Computed values

Task: estimate the PET-MAD-S 1.6+D3(BJ) (machine-learned potential) result for CaZnNI (No. 160).
Answer: E_f -0.83 eV per atom

Task: estimate the DFT (PBEsol) result for Cd3SeTe2 (Cm).
Answer: average volume per atom 32.1 A^3/atom

Q: What does DFT (PBEsol) give for InGaNAs (P3m1)?
A: The E_f is 0.17 eV per atom.

Task: estimate the DFT (PBEsol) result for MoNbSe4 (P-6m2) (at 8 GPa).
Answer: calculated electronic band gap 0.00 eV

Q: What does DFT (PBEsol) give for FeSi-type RuSi (P213) (+3% biaxial strain in the (001) plane, other dimensions held) (remark: without LO-TO splitting)?
A: The highest Γ-point phonon frequency is 421 cm-1.

Q: What does DFT (PBEsol) give for Na2LiS3 (No. 38)?
A: The E_f is -0.87 eV per atom.

Task: estimate the LAK result for BaNiF4 (barium nickel fluoride) (No. 36).
Answer: highest spin moment of any atom 1.796 Bohr magnetons
As measured, it has an ordered moment of 1.96 μB (orthorhombic, for Ni, 4.2 K).

Q: What does DFT (PBEsol) give for rhombohedral sodium niobate (No. 161)?
A: The total-energy difference E − E_Pm-3m is -22.73 meV per atom.

Task: estimate the r2SCAN meta-GGA result for LiAg3Pd2H4 (No. 38) (-1% axial strain in the [100] direction).
Answer: N(E) within ~0.2 eV of E_F 0.112 states/eV per atom

Q: What does DFT (PBE) give for TaNbSe5 (No. 8) (-3% axial strain in the [001] direction)?
A: The longest Ta bond length in the first coordination shell is 2.591 Å and the average transverse strain is 0.073 %.

Q: What does SevenNet-l3i5 (machine-learned potential) give for Cs2AuCl4 (No. 139)?
A: The average volume per atom is 34.6 A^3/atom.

Q: What does DFT (PBE) give for NbSiC2 (No. 156) (-0.75% axial strain in the [1-100] direction)?
A: The N(E) within ~0.2 eV of E_F is 0.247 states/eV per atom.

Q: What does DFT (PBE) give for AgNiBiBr (No. 160) (under 4.5 GPa)?
A: The unit-cell edge length a is 3.590 Å, the cell parameter along the c axis is 23.44 Å, the density is 8.670 g/cm³, the mean nearest-neighbour distance is 2.565 Å and the average distance from the Bi site to its 3 nearest neighbors is 2.640 Å.

Task: estimate the DFT-LDA result for a two-dimensional crystal of TiVSe2Te2 (in-plane strain: -1%, biaxial).
Answer: net spin moment 0.13 Bohr magnetons per atom

Q: What does DFT (PBE) give for a two-dimensional crystal of In5GaSe6 (in-plane strain: +1.2%, biaxial)?
A: The mean nearest-neighbour distance is 2.627 Å, the geometric thickness (center to center of the outermost atoms) is 5.233 Å, the shortest Se–neighbor distance in the first coordination shell is 2.523 Å and the longest Se bond length in the first coordination shell is 2.702 Å.

Q: What does SevenNet-0 (machine-learned potential) give for NaBaZrNbO6 (No. 216)?
A: The average volume per atom is 14.2 A^3/atom.

Task: estimate the DFT (PBEsol) result for B2 ScAl (-2.4% biaxial strain parallel to (001)).
Answer: N(E) within ~0.2 eV of E_F 0.415 states/eV per atom, average band velocity magnitude at E_F 4.324 10⁵ m/s, E_strained − E_unstrained 4.050 meV per atom and ⟨σ_∥⟩ (tension positive) -1.141 GPa

Q: What does r2SCAN meta-GGA give for R8 germanium?
A: The N(E) within ~0.2 eV of E_F is 0.095 states/eV per atom.

Task: estimate the DFT (PBE) result for Hf2ZrTiO8 (P2).
Answer: unit-cell edge length a 5.595 Å, b 5.601 Å, cell parameter along the c axis 5.922 Å, density 6.330 g/cm³, mean nearest-neighbour distance 2.018 Å and ∠(a, c) of the conventional cell 118.1 degrees

Task: estimate the PET-OMAD-S (machine-learned potential) result for zinc-blende CdSe (F-43m) (at 4 GPa).
Answer: average volume per atom 26.3 A^3/atom
Measurements on CdSe (P63mc) at ambient pressure find a volume of 28.05 Å³/atom (diffraction).

Task: estimate the PET-OMAD-S (machine-learned potential) result for hcp Mg (P63/mmc) (+2% biaxial strain in the (0001) plane, other dimensions held).
Answer: wavenumber of the lowest-lying optical phonon at the Brillouin zone centre (negative if imaginary) 125.1 cm-1

Q: What does PET-OMat-S (machine-learned potential) give for Sn2GeC (Pm)?
A: The Voigt–Reuss–Hill shear modulus is 15.66 GPa and the E_Hill is 41.39 GPa.

Q: What does DFT (PBEsol) give for ordered In0.5Ga0.5N (No. 156) (+1.2% axial strain in the [0001] direction)?
A: The average volume per atom is 13.5 A^3/atom.

Task: estimate the PBE+D3+SOC result for gray selenium (+1% axial strain in the [11-20] direction) (remark: doubtful: it relaxed to a cell whose proportions differ from the given one's by over 8%).
Answer: hole effective mass (harmonic mean over directions) 0.170 m_0, E_strained − E_unstrained 0.224 meV per atom and tension-positive uniaxial stress 0.253 GPa
Measurements on unstrained Se (trigonal, P3121) find a hole mass of 1.4 m_e (density-of-states).

Q: What does DFT (PBEsol) give for Ta2O5 (tantalum pentoxide) (No. 25) (-1.5% strain along the [100] axis, no transverse cell relaxation)?
A: The calculated direct gap E_g,dir is 2.583 eV.
In the lab, unstrained Ta2O5 (Amm2) shows a band gap of 4.0 eV (powder, diffuse reflectance).

Q: What does AM05 give for Ti4Co7Ge6 (No. 229)?
A: The N(E) within ~0.4 eV of E_F is 0.634 states/eV per atom.

Task: estimate the PET-MAD-S 1.6 (machine-learned potential) result for ordered Ga0.5Al0.5P (No. 156).
Answer: average volume per atom 20.4 A^3/atom

Task: estimate the PET-MAD-S 1.6+D3(BJ) (machine-learned potential) result for Ba2SrSn3O9 (P4/mmm) (+1.5% biaxial strain in the (001) plane).
Answer: average volume per atom 14.0 A^3/atom

Task: estimate the DFT (PBE) result for ordered Mg0.5Hg0.5Se (No. 156).
Answer: E_f -0.71 eV per atom

Task: estimate the r2SCAN meta-GGA result for Nb4CNS2 (No. 164) ([1-100], [0001] shear strain component = +3.6%).
Answer: calculated electronic band gap 0.00 eV

Task: estimate the MACE-MPA-0 (machine-learned potential) result for ordered W0.5Mo0.5O3 (No. 12) (remark: doubtful).
Answer: shear sound speed (polycrystalline) 4.500 km/s and θ_D from the mean sound velocity 613.6 K

Q: What does HSE06 hybrid DFT give for a sheet of InGaTe2?
A: The calculated electronic band gap is 1.94 eV.